First-principles data

Within TM, Sc₃Ni₂Zn (space group P4/mmm) is found to have a DOS near EF (about ±0.2 eV) of 0.653 states/eV per atom.

B2 cobalt aluminide (shear strain of +4.5% between the [001] and [110] directions) was studied in PBEsol+DMFT, where its theoretical energy gap equals 0.0 eV. In the lab, unstrained CoAl (Pm-3m) shows a band gap of 0 eV (metallic, no gap).

Within PBEsol, Cs₃KRb₂Au₃Cl₃ (space group Cm) is found to have a static dielectric constant ε0 of 6.

Al3Ga2P3Se3 (space group Pmm2) was studied in HSE06, where its volume equals 23 Å^3/atom.

Ga2Te3 (space group Imm2) was studied in revTPSS, where its theoretical energy gap equals 0.4 eV. Measurements on Ga2Te3 (F-43m) find a band gap of 1.1 eV (298 K).

SrMnRhP2 (space group I-4m2) was studied in PBEsol+DMFT, where its theoretical energy gap equals 0.0 eV.

Within r²SCAN, YWO4 (space group C2/c) is found to have a length of lattice vector a of 6.763 Å, a lattice parameter b of 10.99 Å, a c of 5.035 Å, a theoretical density of 7.705 g/cm3, an average nearest-neighbor distance ⟨dNN⟩ of 1.962 Å and a β angle of the conventional unit cell of 129.2 degrees.

Within r²SCAN, In3Al2P5 (space group I-4m2) is found to have a lowest Γ-point phonon frequency excluding acoustic modes (imaginary reported as negative) of 58.90 1/cm, an average ε∞ of 8.593 and a direction-averaged n(0) of 2.931.

Within HSE06, Ir4P4TeSe3 (space group R3) is found to have a theoretical smallest direct gap of 2.512 eV.

ScBiOS₂ (space group Ima2) was studied in PBEsol, where its E_f equals -1.6 eV/atom.

Within HSE06, Cd2Mg3ZnS6 (space group P1) is found to have a theoretical energy gap of 3.3 eV.

Within vdW-DF2, silicon tetrabromide (SiBr₄) (space group I4̄2m) is found to have a volume of 36 Å^3/atom. Experimentally, SiBr4 (P21/c) has a volume of 33.91 Å³/atom (147 K, diffraction).

Within HSE06, VRuSi (space group P63/mmc) is found to have a theoretical energy gap of 0.0 eV.

Within PBEsol, ordered SrLuCuSe₁.₅S₁.₅ (space group Cm) is found to have a volume of 22 Å^3/atom.

In2AlGaTe2Se2 (space group P1) was studied in PET-MAD-S 1.6 (machine-learned potential), where its E_f equals -0.5 eV/atom.

SnGe₅ (space group Imm2) was studied in OFR2, where its DOS near EF (about ±0.2 eV) equals 0.015 states/eV per atom.

Within r2SCAN+D3(BJ), SbNS₂Cl₆ (space group Immm) (at a pressure of 1 GPa) (remark: without LO-TO splitting) is found to have a maximum zone-center phonon frequency (no LO-TO splitting) of 1554 1/cm.

Ca3PBrI2 (space group Pm) was studied in LDA, where its electron effective mass m* equals 0.36 m0.

W₂Al (space group P3̄m1) was studied in SevenNet-0 (machine-learned potential), where its volume equals 16 Å^3/atom.

NbInGa (space group Cmcm) was studied in r2SCAN+SOC, where its DOS near EF (about ±0.2 eV) equals 0.327 states/eV per atom.

La₂PtNiZn₄ (space group Amm2) was studied in PBEsol, where its B0 equals 84 GPa.

PdNi₂Sn (space group P4/mmm) was studied in HSE06, where its volume equals 14 Å^3/atom.

Within r²SCAN, LaY2Sn (space group P4/mmm) is found to have an E_f of -0.4 eV/atom.

Within r²SCAN, K2NaTaO8 (space group I-42m) is found to have an E_f of -1.5 eV/atom.

Pb₃ZnS₂Se₂ (space group R3m) was studied in HSE06, where its theoretical smallest direct gap equals 1.300 eV.

TiNi₂ (space group Fd3̄m) was studied in PET-OMat-S (machine-learned potential) (remark: without LO-TO splitting), where its maximum zone-center phonon frequency (no LO-TO splitting) equals 409 1/cm.

Within PET-OMat-S (machine-learned potential), Hf₂GaN (space group P6₃/mmc) (uniaxial [11̄00] strain of +1%) is found to have an elastic strain energy of 0.985 meV/atom and a uniaxial normal stress (compression negative) of 2.042 GPa.

ZrPtS₃Te (space group P3m1) (ε_biax = +0.5% in the (0001) plane) was studied in rVV10, where its volume equals 24 Å^3/atom.

Within evGW0@r2SCAN, AlB₄N₅ (space group I4̄m2) (uniaxial [110] strain of -2%) is found to have a theoretical energy gap of 4.4 eV.

TaMo₃Ni₂ (space group Fmm2) was studied in HSE06, where its θD from the mean sound velocity equals 449.0 K.

Within PBEsol, CaZnAgIn (space group F4̄3m) is found to have a theoretical energy gap of 0.0 eV.

MgYAgCu (space group F4̄3m) was studied in r²SCAN, where its DOS near EF (about ±0.2 eV) equals 0.717 states/eV per atom, its average band velocity magnitude at EF equals 5.161 10⁵ m/s, its polarization-averaged intraband plasma energy equals 5.445 eV and its direction-averaged resistivity scaling figure of merit (ρ0λ) equals 10.38 10⁻¹⁶ Ω m².